DFT results

## half-Heusler TiCoSb, at 2 GPa
DFT-r2SCAN results
reciprocal of the direction-averaged inverse hole effective mass: 0.707 m0
measured: TiCoSb (half-Heusler C1b, F-43m) at ambient pressure: hole mass 1.9 m_e (single crystal, heavy holes, ARPES)

## trigonal CrTiHfN3 (space group P3m1), -1.2% uniaxial strain along [0001]
DFT-PBEsol results
volume: 9.6 Å3/atom

## cubic MoC (space group F-43m), on the lattice of TaC
DFT-PBE results
mean density of states in a window of roughly ±0.2 eV centred on E_F: 0.726 states/eV per atom

## RuIrCuNi (space group P4mm), on the lattice of RuIrCuAl
DFT-PBEsol results
avg. NN distance r_NN: 2.524 Å
mean Ni-site bond distance (CN = 8): 2.511 Å

## rhombohedral LaY4As5 (space group R-3m)
DFT (LDA) results
heat of formation: -1.60 eV atom⁻¹

## MgTaO3 (space group Pm-3m)
DFT-PBE results
volume: 12.8 Å3/atom

## WSe2, isolated sheet
DFT-PBEsol results
EA: 3.47 eV

## trigonal CoAg (space group P3m1), -0.5% biaxial strain in the (0001) plane
EAM (force field) results
strain energy per atom: 0.579 meV atom⁻¹
mean in-plane stress σ_∥ (positive = tensile): -1.306 GPa

## monoclinic Cu2NCl (space group C2)
DFT-PBEsol results
cell parameter a: 4.355 Å
lattice constant b: 4.356 Å
cell length c: 5.975 Å
ρ: 5.172 g/cc
avg. NN distance r_NN: 2.029 Å
angle β between the conventional lattice vectors a and c: 90.35 °

## rhombohedral ordered Mg0.5Hg0.5Se (space group R-3m)
LDA (VWN) results
remark: doubtful
mean density of states in a window of roughly ±0.2 eV centred on E_F: 0.230 states/eV per atom

## cubic NaBaLaTeO6 (space group F-43m)
DFT-PBE results
remark: without LO-TO splitting
top zone-centre optical mode: 722 cm-1

## monoclinic Nb3MoS8 (space group Cm)
PBE+D3(BJ) results
smallest first-neighbour distance of niobium: 2.414 Å
longest Nb bond length in the first coordination shell: 2.481 Å

## GaAlNP (space group Pmm2)
DFT-PBE results
volume: 15.5 Å3/atom

## orthorhombic Al3PAs2 (space group Imm2)
GFN1-xTB (tight binding) results
polycrystalline shear modulus in the Voigt-Reuss-Hill approximation: 31.73 GPa
Hill Young's modulus E_H: 82.44 GPa
Hill-averaged Poisson ratio: 0.299
Vickers hardness predicted by an empirical model: 4.791 GPa
v_L (polycrystal): 5.732 km s⁻¹
transverse sound velocity v_t of the polycrystalline aggregate: 3.069 km s⁻¹

## WTe2, sheet, +1% biaxial strain in its plane
DFT-PBE results
EA: 3.76 eV

## rhombohedral MgSnO3 (space group R-3), R-3 order with 62% unlike pairs
DFT-PBEsol results
volume: 11.6 Å3/atom

## KLaC2O6 (space group Cm), +3% biaxial strain in the (001) plane
PET-MAD-S 1.6 (machine-learned potential) results
strain energy per atom: 5.695 meV atom⁻¹
mean in-plane stress σ_∥ (positive = tensile): 2.203 GPa

## monoclinic CoPd3Ni2 (space group C2/m), -1.5% uniaxial strain along [001]
DFT (LDA) results
mean density of states in a window of roughly ±0.2 eV centred on E_F: 1.309 states/eV per atom
near-E_F spin polarization: -70.32 %
maximum local spin moment: 1.858 μB
strain energy per atom: 2.334 meV atom⁻¹
longitudinal stress in uniaxial tension (+) or compression (−): -4.010 GPa

## hexagonal NbWB4 (space group P-6m2)
DFT-PBEsol results
mean density of states in a window of roughly ±0.4 eV centred on E_F: 0.239 states/eV per atom

## hexagonal VNbC2 (space group P-6m2)
MACE-MPA-0 (machine-learned potential) results
volume: 10.5 Å3/atom

## tetragonal RbK2Mn2F7 (space group I4/mmm), +1% biaxial strain in the (001) plane
DFT-r2SCAN results
remark: not the ground state
maximum local spin moment: 4.190 μB
strain energy per atom: 1.001 meV atom⁻¹
mean in-plane stress σ_∥ (positive = tensile): 1.006 GPa

## monoclinic ordered Cd0.25Mg0.5Zn0.25S0.75Se0.25 (space group Cm), +2.4% biaxial strain in the (001) plane
DFT-PBEsol results
reciprocal of the direction-averaged inverse hole effective mass: 0.457 m0
strain energy per atom: 4.180 meV atom⁻¹
mean in-plane stress σ_∥ (positive = tensile): 1.236 GPa

## Sc5RuN6 (space group P-3m1)
PET-OMat-S (machine-learned potential) results
lowest zone-center optical phonon frequency (negative if imaginary): 98.02 cm-1

## tetragonal KLaSn2O6 (space group P4/mmm)
PBE0@PBE results
computed bandgap energy: 3.84 eV